First-principles data

Within r2SCAN+D3(BJ), a neutral vacancy on the tin sublattice (next to 3 S and 3 Se) in TiSn₃S₆Se₂ (No. 164) (supercell size: 36 atoms, reference: pure elements) is found to have a defect formation energy of 2.16 eV.
A thin (110)-oriented layer of Sc₂PtSn (thickness t ≈ 9 Å (ordered-cell indices), Hf substitution at the outermost Sc sites) was studied in DFT (PBEsol), where its D(E) averaged from about 0.2 eV below to about 0.2 eV above E_F equals 0.985 states/eV per atom.
A neutral vacancy on the oxygen sublattice (next to 3 Ga and 1 In) in In₂Ga₂SnO₈ (No. 12) (supercell size: 39 atoms, reference: pure elements) was studied in r2SCAN+rVV10, where its defect formation energy equals 4.56 eV.
Within DFT (PBEsol), the (010) Bi₃AsSe₃ surface (No. 11) (slab thickness = 8.4 Å) is found to have a calculated E_g (direct) of 0.589 eV.
Pt₃Cu₁₇AuZn₃ (No. 5) was studied in hybrid DFT (HSE06), where its D(E) averaged from about 0.4 eV below to about 0.4 eV above E_F equals 0.256 states/eV per atom.
When undoped Ag2In2SiSe6 (Cc) is measured, the band gap is 1.76 eV (100 K, optical absorption edge). Within DD-r2SCANH, a neutral Se vacancy (site 3 of 6) in Ag2In2SiSe6 (Cc) (44-atom cell) is found to have a calculated largest energy gap near the Fermi level of 1.966 eV and a calculated highest occupied to lowest unoccupied eigenvalue gap of 1.966 eV.
Within DFT (r2SCAN), neutral antisite copper on the nickel sublattice (site 1 of 3) in CoNi₃Cu₂Al₆ (No. 38) (simulation box of 24 atoms) is found to have a D(E) averaged from about 0.4 eV below to about 0.4 eV above E_F of 0.315 states/eV per atom and a spin polarisation of the electronic states near the Fermi level of -6.80 %.
Ta₃TiC₄ (No. 139) was studied in mBEEF, where its D(E) averaged from about 0.4 eV below to about 0.4 eV above E_F equals 0.307 states/eV per atom.
Within hybrid DFT (HSE06), lithium incorporated on the magnesium sublattice in BaMgAl₃ (No. 119) (1-in-9 replacement) is found to have a D(E) averaged from about 0.4 eV below to about 0.4 eV above E_F of 0.314 states/eV per atom.
CsVSe₂ (No. 15) was studied in hybrid DFT (HSE06), where its calculated energy band gap equals 0.91 eV.
As substituting for N (site 2 of 4) in In2AlN3 (R3) (1 in 24) was studied in DFT (PBEsol), where its substitutional energy equals 2.71 eV.
Within DFT (r2SCAN), a neutral vacancy on the iridium sublattice in BaIr (No. 194) (simulation box of 32 atoms) is found to have an avg. 1NN radial relaxation around the defect (+ outward, − inward) of -0.023 angstrom and a maximum host-atom displacement of 0.040 angstrom.
Tin incorporated on the tantalum sublattice in TaCu₃Zn₂ (No. 123) (1-in-4 replacement) was studied in DFT (r2SCAN), where its a-axis length equals 2.865 angstrom, its c equals 9.749 angstrom, its average bond length at the dopant site (12 nearest neighbors) equals 2.812 angstrom and its volume change per atom equals 0.980 %.
Within DFT (r2SCAN), zirconium incorporated on the lanthanum sublattice in LaScGeO₅ (No. 15) (1-in-4 replacement) is found to have a substitutional energy of 2.92 eV.
Within DFT (PBEsol), W₃TaNb₂Pt₆ (No. 12) is found to have a formation energy from the elements of -0.45 eV/atom.
Within DFT-LDA, Ge substituting for Be in BeO (P42/mnm) (1 in 16) is found to have an onset of the high-absorption region (α ≥ 10/μm) of 3.782 eV, a reflectance at 589 nm of 9.706 %, a real refractive index (589 nm) of 1.905, an extinction coefficient k at 589 nm of 0.000, a real refractive index (193 nm) of 2.071 and an extinction coefficient k at 193 nm of 0.029.
Within MACE-MPA-0 (machine-learned potential), Ti₆C₂N (No. 136) is found to have an elastic stiffness constant C44 of 100.5 GPa, a Poisson's ratio (Hill) of 0.271, a polycrystalline longitudinal elastic wave velocity v_l of 8.421 km/s, a transverse wave speed c_T in a polycrystalline solid of 4.721 km/s and a θ_D from the mean sound velocity of 668.7 K.
Within r2SCAN+D3(BJ), arsenic incorporated on the selenium sublattice in a sheet of GeSSe (with 8.33% arsenic) is found to have a calculated largest energy gap near the Fermi level of 0.422 eV and a calculated highest occupied to lowest unoccupied eigenvalue gap of 0.000 eV.
Within HISS, Sc₄CSeS₂ (No. 65) is found to have a calculated energy band gap of 0.00 eV.
the (112̄0) IrRh₂Pt surface (No. 166) (slab thickness = 6.8 Å) was studied in r2SCAN+SOC, where its electron work function equals 4.75 eV.
Within rMS-RPBEl, TaCu₃ (No. 123) is found to have a D(E) averaged from about 0.4 eV below to about 0.4 eV above E_F of 0.591 states/eV per atom.
Sc₃Pd₂Al₄ (No. 174) was studied in DFT (r2SCAN) (remark: doubtful), where its a-axis length equals 7.257 angstrom and its c equals 3.521 angstrom.
Palladium incorporated on the silver sublattice in Ba₃SrAg (No. 221) (with 25% palladium) was studied in WC, where its D(E) averaged from about 0.4 eV below to about 0.4 eV above E_F equals 0.763 states/eV per atom.
the (110) Ca₂Au₃Al₄Si₂ surface (No. 65) (slab thickness = 8.1 Å) was studied in vdW-DF-cx, where its D(E) averaged from about 0.2 eV below to about 0.2 eV above E_F equals 0.417 states/eV per atom.